[PET-MAD-S 1.6 (machine-learned potential)] Ga6N2As3Sb (P3m1) (remark: without LO-TO splitting): highest Γ-point phonon frequency = 616 cm-1
[PBEsol] SnSi2C3 (P3m1): hole effective mass (harmonic mean over directions) = 0.490 m₀
[PBEsol] Pb2FeNbO6 (P4/mmm), biaxially strained by +1.6% in the (001) plane, cell otherwise fixed (remark: doubtful): energy difference ΔE with respect to the unstrained lattice = 6.717 meV atom⁻¹, average in-plane stress (tensile positive) = 5.693 GPa
[MACE-MPA-0 (machine-learned potential)] MgZnGe2O6 (R3), uniaxially strained by -1.2% along [11-20]: energy difference ΔE with respect to the unstrained lattice = 1.159 meV atom⁻¹, σ (uniaxial, tension positive) = -3.026 GPa
[RPBE] GeBiSbTe4 (C2/m) (remark: doubtful: the average over energy may be far from the value at the Fermi level itself, and can even change the other way): N(E) within ~0.4 eV of EF = 0.428 states/eV per atom
[PBE] K2CaC2O6 (R-3m) (remark: doubtful): hole effective mass (harmonic mean over directions) = 2.375 m₀
[PBEsol] ZnGa6SiN8 (P-42m), shear strain of +3.6% between the [110] and [001] directions (remark: doubtful): hole effective mass (harmonic mean over directions) = 0.493 m₀
[PBE] AlN, uniaxially strained by +0.75% along [11-20]: volume = 10.8 A^3/atom [observed: unstrained AlN (P63mc): volume 10.43 Å³/atom (diffraction)]
[PBE] ZnSe, [111] axis strained by +2%, remaining dimensions unchanged: energy difference ΔE with respect to the unstrained lattice = 3.613 meV atom⁻¹, σ (uniaxial, tension positive) = 1.903 GPa
[r²SCAN+D4] AgCu (P3m1): N(E) within ~0.2 eV of EF = 0.273 states/eV per atom, avg. Fermi velocity vF = 11.87 10⁵ m/s
[PET-OMAD-S (machine-learned potential)] ordered Rb0.5Na0.5H (P4/mmm): formation energy = -0.10 eV per atom
[r²SCAN+D3(BJ)] In2GaSeS3 (P3m1): N(E) within ~0.2 eV of EF = 0.425 states/eV per atom
[SCAN] AuS (P6_3mc): volume = 21.2 A^3/atom
[PBEsol] LaPd2Al3 (P6/mmm): unit cell dimension a = 5.464 Å, c = 4.226 Å, volumetric mass density = 6.577 g cm⁻³, mean distance to the closest neighbouring atom = 2.723 Å [observed: a = 5.508, c = 4.227 Å (diffraction)]
[PBEsol] RuCoSi2 (P4/mmm): volume = 11.4 A^3/atom
[PBEsol] In2CO (P4/mmm), +2% (001) biaxial strain: N(E) within ~0.2 eV of EF = 0.163 states/eV per atom, avg. Fermi velocity vF = 7.492 10⁵ m/s
[PBE] Mg2CdZn3O6 (P3m1) (remark: without LO-TO splitting): highest Γ-point phonon frequency = 588 cm-1
[PBEsol] NbTiMoN3 (Amm2), biaxially strained by +1.6% in the (001) plane, cell otherwise fixed: calculated Eg = 0.00 eV
[MEAM (force field)] Si3C2 (Cm), +1.6% uniaxial strain along [010] (remark: doubtful: it relaxed to a cell whose proportions differ from the given one's by over 8%): energy difference ΔE with respect to the unstrained lattice = 4.874 meV atom⁻¹, σ (uniaxial, tension positive) = 7.883 GPa
[LDA] CoNiGeSi (P2_1), -1% (010) biaxial strain: N(E) within ~0.2 eV of EF = 0.478 states/eV per atom
[MS2] antifluorite Li2S (Fm-3m), +1% (001) biaxial strain: calculated Eg = 3.80 eV
[PBEsol] KRbO8I2 (R-3m): hole effective mass (harmonic mean over directions) = 3.490 m₀
[r2SCAN] YInO3 (R32): formation energy = -2.80 eV per atom
[rev-vdW-DF2] CdGe2Cl6 (P-3m1): calculated Eg = 2.52 eV
[LDA] GeSiCSn (Cm), +0.75% (001) biaxial strain: calculated Eg = 0.00 eV
[HSEsol] InGaAsSb (P3m1), shear strain of +3% between the [0001] and [1-100] directions: calculated Eg (direct) = 0.345 eV
[PBE] ordered In0.375Al0.625N (Cm): calculated Eg = 1.81 eV
[MACE-MPA-0 (machine-learned potential)] Mg2HfSiO6 (R3): elastic stiffness constant C44 = 71.57 GPa, Voigt-Reuss-Hill Poisson ratio ν_VRH = 0.253, longitudinal sound velocity vl (polycrystalline) = 6.831 km s⁻¹, transverse sound velocity vt of the polycrystalline aggregate = 3.928 km s⁻¹, θD^el = 597.6 K
[rVV10] PbSc2Te4 (R-3m): G_VRH = 17.08 GPa, polycrystalline Young's modulus (Hill) = 43.64 GPa, elastic stiffness constant C11 = 64.53 GPa, elastic stiffness constant C12 = 20.48 GPa, elastic stiffness constant C13 = 19.44 GPa
[PBE0@PBE] SnSi5C6 (Pm), +0.75% (001) biaxial strain: calculated Eg = 2.48 eV
[PET-MAD-S 1.6+D3(BJ) (machine-learned potential)] Sb2Se3 (Pnma), uniaxially strained by +1% along [010]: energy difference ΔE with respect to the unstrained lattice = 0.464 meV atom⁻¹, σ (uniaxial, tension positive) = 0.532 GPa
[RPBE+D3] BiSbSeTe2, nanosheet, +0.8% in-plane uniaxial strain perpendicular to the shortest lattice vector (remark: doubtful: the k-points may have missed a band edge, or a crossing of bands): E_vac − E_VBM = 5.22 eV